Sn2P2Se6 (P21/c): theory against experiment

Band gap
- calculated, CAM-B3LYP, on the r2SCAN+rVV10 structure: 4.22 eV
- calculated, r²SCAN: 1.54 eV
- calculated, PBE0: 2.58 eV
- calculated, BEEF-vdW: 1.42 eV
- calculated, mBJ: 1.66 eV
- calculated, vdW-DF2: 1.35 eV
- calculated, HSE: 1.71 eV
- calculated, QSGW, on the r2SCAN+rVV10 structure: 2.24 eV
- calculated, HSE06, on the r2SCAN+rVV10 structure: 1.71 eV
- calculated, GGA-PBE: 1.29 eV
- calculated, DFT-LDA: 0.99 eV
- calculated, GGA-PBEsol: 1.14 eV
- calculated, MS2: 1.47 eV
- calculated, OFR2: 1.18 eV
- expt.: 1.73 eV (single crystal)

Density
- calculated, r²SCAN: 4.75 g/cm³
- calculated, GGA-PBE: 4.714 g/cm³
- calculated, r2SCAN+rVV10: 4.97 g/cm³
- expt.: 5.056 g/cm³ (single crystal, calculated from X-ray cell)

Volume
- calculated, GGA-PBEsol: 24.6 Å³/atom
- calculated, optB88-vdW: 26.22 Å³/atom
- calculated, vdW-DF-cx: 24.69 Å³/atom
- calculated, SCAN: 26.83 Å³/atom
- calculated, PBE0: 27.04 Å³/atom
- calculated, r2SCANh: 27.05 Å³/atom
- calculated, DFT-LDA: 23.68 Å³/atom
- calculated, GGA-PBE: 27.23 Å³/atom
- calculated, HSEsol: 25.22 Å³/atom
- calculated, rev-vdW-DF2: 25.31 Å³/atom
- calculated, r²SCAN: 26.96 Å³/atom
- calculated, r2SCAN+D3: 25.85 Å³/atom
- calculated, HSE: 27 Å³/atom
- calculated, revPBE+D3: 23.9 Å³/atom
- expt.: 25.23 Å³/atom (diffraction)